HSE06 predicts that rocksalt NaBr has an a-axis lattice constant of 5.994 angstrom. In the lab, NaBr (Fm-3m) shows a = 5.97 Å (rock-salt, 298 K).
HSEsol predicts that M'-type YTaO4 has an a-axis lattice constant of 5.081 angstrom, a lattice parameter b of 5.397 angstrom, a lattice parameter c of 5.258 angstrom and a unit cell parameter beta of 96.59 deg. Experimentally, YTaO4 (P2/c) has a = 5.109, c = 5.296 Å (powder, synchrotron X-ray diffraction, on the paper's own axes).
r2SCAN0 predicts that columbite NiNb2O6 has an a-axis lattice constant of 14.019 angstrom, a lattice parameter b of 5.660 angstrom and a lattice parameter c of 4.992 angstrom. As measured, NiNb2O6 (Pbcn) has a = 14.032, b = 5.687, c = 5.033 Å (diffraction, on the paper's own axes).
BEEF-vdW gives siderite (FeCO3) [R-3c] an a-axis lattice constant of 4.750 angstrom and a lattice parameter c of 15.683 angstrom. In experiments on FeCO3 (R-3c), a = 4.72, c = 15.46 Å (siderite, about 95% FeCO3).
revPBE+D3 predicts that rocksalt KBr has an a-axis lattice constant of 6.614 angstrom. As measured, KBr (Fm-3m) has a = 6.599 Å (rock salt).
vdW-DF2 predicts that PbVO3Cl [Pnma] has an a-axis lattice constant of 10.495 angstrom, a lattice parameter b of 5.414 angstrom and a lattice parameter c of 7.409 angstrom. Experimentally, it has a = 10.022, b = 5.288, c = 7.171 Å (single crystal, 153 K, single-crystal X-ray diffraction, on the paper's own axes).
LDA gives rocksalt FeO an a-axis lattice constant of 2.740 angstrom and a lattice parameter c of 8.127 angstrom. As measured, it has a = 4.29 Å (cubic).
PBEsol predicts that Li2B4O7 [I4_1cd] has an a-axis lattice constant of 9.476 angstrom and a lattice parameter c of 10.542 angstrom. When Li2B4O7 (I41cd) is measured, a = 9.47, c = 10.279 Å (diomignite, natural mineral).
LAK predicts that CsCl-type CsBr [Pm-3m] has an a-axis lattice constant of 4.321 angstrom. Measurements on it find a = 4.29 Å (CsCl type (B2), 298 K).
vdW-DF-cx predicts that K2Au2SnS4 [P-1] has an a-axis lattice constant of 7.217 angstrom, a lattice parameter b of 8.194 angstrom, a lattice parameter c of 9.116 angstrom, an interaxial angle alpha of 72.09 deg, a unit cell parameter beta of 82.77 deg and an angle between the a and b axes of 69.21 deg.
HSEsol gives NaAlGe [P4/nmm] an a-axis lattice constant of 4.137 angstrom and a lattice parameter c of 7.323 angstrom. In the lab, NaAlGe (P4/nmm) shows a = 4.163, c = 7.415 Å (anti-PbFCl type, single crystal, single-crystal XRD).
HSE06+D3 gives La2Zr2O7 pyrochlore an a-axis lattice constant of 10.701 angstrom. When it is measured, a = 10.774 Å (pyrochlore, powder XRD).
r2SCAN+rVV10 gives Ruddlesden–Popper Sr3Ti2O7 [I4/mmm] an a-axis lattice constant of 3.891 angstrom and a lattice parameter c of 20.288 angstrom. Experimentally, Sr3Ti2O7 (I4/mmm) has a = 3.9 Å (Ruddlesden-Popper n=2).
PBE+D3 predicts that HgF [I4/mmm] has an a-axis lattice constant of 3.751 angstrom and a lattice parameter c of 10.942 angstrom. In experiments on HgF (I4/mmm), a = 3.66, c = 10.9 Å (calomel type (D3_1)).
r2SCAN+D4 gives pyrite-type MnTe2 [Pa-3] an a-axis lattice constant of 6.908 angstrom. In experiments on MnTe2 (Pa-3), a = 6.95 Å (C2 (pyrite type), diffraction).
LDA predicts that Cs2HgCl4 [Pnma] has an a-axis lattice constant of 9.589 angstrom, a lattice parameter b of 7.228 angstrom and a lattice parameter c of 12.848 angstrom. In the lab, Cs2HgCl4 (Pnma) shows a = 9.82, b = 7.607, c = 13.422 Å (orthorhombic, 300 K, powder XRD, on the paper's own axes).
PBE gives pseudo-hollandite TlCr5Se8 an a-axis lattice constant of 18.676 angstrom, a lattice parameter b of 3.667 angstrom, a lattice parameter c of 8.995 angstrom and a unit cell parameter beta of 104.58 deg. In experiments on it, a = 18.699, b = 3.594, c = 8.942 Å (diffraction, on the paper's own axes).
optB88-vdW gives TaCl4 [C2/m] an a-axis lattice constant of 11.778 angstrom, a lattice parameter b of 6.801 angstrom, a lattice parameter c of 8.199 angstrom and a unit cell parameter beta of 131.78 deg. Experimentally, it has a = 11.898, b = 6.775, c = 8.145 Å (diffraction cell quoted from ICSD 402406, on the paper's own axes).
rVV10 predicts that rocksalt PbSe has an a-axis lattice constant of 6.251 angstrom. Experiment gives it a = 6.14 Å (rock salt, 298 K).
HSE06 predicts that EuGa2Se4 [Fddd] has an a-axis lattice constant of 12.819 angstrom, a lattice parameter b of 21.508 angstrom and a lattice parameter c of 21.912 angstrom. Experimentally, EuGa2Se4 (Fddd) has a = 12.736, b = 21.336, c = 21.579 Å (diffraction, on the paper's own axes).
revPBE gives Co2Al5 [P6_3/mmc] an a-axis lattice constant of 7.716 angstrom and a lattice parameter c of 7.629 angstrom. In experiments on it, a = 7.656, c = 7.593 Å (D8_11).
AM05 predicts that CuAl2-type FeGe2 has an a-axis lattice constant of 5.804 angstrom and a lattice parameter c of 4.866 angstrom. Measurements on it find a = 5.899, c = 4.941 Å (diffraction).
r2SCAN0 gives Bi7O5F11 [C2] (remark: it relaxed far from the starting structure) an a-axis lattice constant of 13.541 angstrom, a lattice parameter b of 5.510 angstrom, a lattice parameter c of 9.118 angstrom and a unit cell parameter beta of 95.89 deg. In the lab, it shows a = 13.524, b = 5.529, c = 9.189 Å (293 K, powder X-ray diffraction, on the paper's own axes).
r2SCAN predicts that Cs2AgVS4 [Fddd] has an a-axis lattice constant of 5.847 angstrom, a lattice parameter b of 14.142 angstrom and a lattice parameter c of 24.488 angstrom. In the lab, it shows a = 5.846, b = 13.943, c = 24.241 Å (on the paper's own axes).
r2SCAN0 predicts that tetragonal BiOCl [P4/nmm] has an a-axis lattice constant of 3.866 angstrom and a lattice parameter c of 7.579 angstrom. Experiment gives it a = 3.89, c = 7.37 Å (bismoclite).
r2SCAN-L gives Ba6BiB3S12 [P21/c] an a-axis lattice constant of 12.954 angstrom, a lattice parameter b of 21.153 angstrom, a lattice parameter c of 8.457 angstrom and a unit cell parameter beta of 101.83 deg.
optB88-vdW predicts that double perovskite Ba2ZnWO6 has an a-axis lattice constant of 8.164 angstrom. As measured, it has a = 8.118 Å (powder XRD).
SCAN predicts that CsPbI2Br [Pnma] has an a-axis lattice constant of 8.980 angstrom, a lattice parameter b of 11.668 angstrom and a lattice parameter c of 8.671 angstrom.
revTPSS predicts that corundum-type V2O3 has an a-axis lattice constant of 4.906 angstrom and a lattice parameter c of 14.118 angstrom. As measured, it has a = 4.94, c = 13.95 Å (D5_1 type (corundum)).
PBE gives Zn3As2 [P4_2/nmc] an a-axis lattice constant of 8.442 angstrom and a lattice parameter c of 11.886 angstrom. In experiments on Zn3As2 (P42/nmc), a = 8.32, c = 11.76 Å (Zn3P2 type).
BEEF-vdW predicts that Heusler Ni2VSn [Fm-3m] has an a-axis lattice constant of 6.091 angstrom. Measurements on it find a = 6.035 Å (diffraction).
optB86b-vdW gives RhSn2 [I4/mcm] an a-axis lattice constant of 6.446 angstrom and a lattice parameter c of 5.725 angstrom. Experimentally, it has a = 6.411, c = 5.654 Å (CuAl2 type).